First-principles data

Na2Sb2STe2Se [P1] / DD-RSH-CAM / theoretical VBM–CBM gap: 1.02 eV
rock-salt HfN [Fm-3m], +1.6% uniaxial strain along [111] / r2SCAN+SOC / theoretical VBM–CBM gap: 0.00 eV [expt.: unstrained HfN (Fm-3m): band gap 0 eV (a metal, no gap)]
Ba4SbTe2Br [I4/mmm] / r2SCAN+D3(BJ) / theoretical VBM–CBM gap: 0.88 eV
TiNb2Mn3 [P4/mmm], +0.5% uniaxial strain along [100] / DFT-r2SCAN / theoretical VBM–CBM gap: 0.00 eV
NbIrPb [F-43m], on the lattice of NbIrSn / evGW0@PBEsol / theoretical VBM–CBM gap: 1.05 eV
IrSnTe [P2_1/c], on the lattice of IrSnSe / DFT-HSE06 / theoretical VBM–CBM gap: 0.58 eV
Ga2TeS [P-3m1], +2.25% shear strain between [1-100] and [0001] / rVV10 / theoretical VBM–CBM gap: 0.33 eV
CdZn3S3Se [R3m], +1.5% shear strain between [0001] and [11-20] / DFT-HSE06 / theoretical VBM–CBM gap: 2.32 eV
Ag2CdSe4 [I4_1/a], at 6 GPa / DFT-HSE06 / theoretical VBM–CBM gap: 0.84 eV
TlZnF3 [Pm-3m] / DD-RSH-CAM / theoretical VBM–CBM gap: 6.42 eV
PNO [P3_2] / DFT-HSE06 / theoretical VBM–CBM gap: 7.22 eV
Ag4CaAs2 [R-3m], on the lattice of Ag4CaSb2 / DFT-HSE06 / theoretical VBM–CBM gap: 0.00 eV
bct indium metal, -2% uniaxial strain along [001] / PBEsol+D3(BJ) / theoretical VBM–CBM gap: 0.00 eV [expt.: unstrained In (I4/mmm): band gap 0 eV (a metal, no gap)]
TiSi3C4 [R3m] / DFT-HSE06 / theoretical VBM–CBM gap: 1.80 eV
chalcopyrite ZnSiP2 [I-42d], +1% biaxial strain in the (100) plane / DFT-PBEsol / theoretical VBM–CBM gap: 1.20 eV [expt.: unstrained ZnSiP2 (chalcopyrite, I-42d): band gap 2.07 eV]
InSbF6 [C2/m], +2.25% shear strain between [100] and [010] / DD-RSH-CAM+SOC (remark: doubtful: the cells may differ in a second way, such as a distortion that only some of them made, so their differences needn't come from the stated change) / theoretical VBM–CBM gap: 6.55 eV